DFT results

| Formula | Space group | System | measured | Functional | Remark | Result |
|---|---|---|---|---|---|---|
| Ca₂KRbP₂ | No. 99 | - | - | DFT (r2SCAN) | - | calculated bandgap 2.04 eV |
| wurtzite boron nitride | - | -4.5% [112̄0] uniaxial strain | BN (hexagonal (layered), P63/mmc): smallest direct gap = 6.42 eV (film, 300 K, photocurrent excitation spectroscopy) | GW (G0W0 from PBEsol) | - | calculated lowest direct band-gap energy E_dir 9.754 eV |
| Sc2C | P-3m1 | +1% biaxial strain in the (0001) plane | - | hybrid DFT (HSE06) | - | calculated bandgap 0.00 eV |
| In₂AuPd | No. 123 | 10 GPa | - | DFT (r2SCAN) | - | lowest Γ-point phonon frequency excluding acoustic modes (imaginary reported as negative) 72.21 cm⁻¹ |
| GaIn₅P₄Sb₂ | No. 21 | -0.5% [010] uniaxial strain | - | DFT-PBEsol | without LO-TO splitting | ω_max(Γ) 322 cm⁻¹ |
| CdI2-type nickel dioxide | - | +0.75% [11̄00] uniaxial strain | - | optPBE-vdW | - | strain energy E_s 0.477 meV atom⁻¹; uniaxial tensile stress (negative in compression) 2.182 GPa |
| Sn₃NiCo₂ | No. 12 | using the Co₂NiAl₃ cell parameters | - | DFT (LDA) | - | calculated bandgap 0.00 eV |
| Sn₂AgCsO₃ | No. 5 | - | - | DFT (r2SCAN) | - | total (electronic + ionic) dielectric constant 8.9 |
| CoMnSrP₂ | No. 119 | - | - | DFT-PBEsol | - | atomic volume 16.0 A^3/atom |
| cubic cadmium peroxide | - | -3.6% (110) biaxial strain | - | vdW-DF-C09 | - | strain energy E_s 14.98 meV atom⁻¹; mean in-plane normal stress in the tension-positive convention -5.338 GPa |
| barium indate | No. 12 | - | - | HSE06+BSE | - | index of refraction at 589 nm (excitons included) 2.198 |
| Na₂K₂SSe | No. 99 | - | - | hybrid DFT (HSE06) | - | atomic volume 27.5 A^3/atom |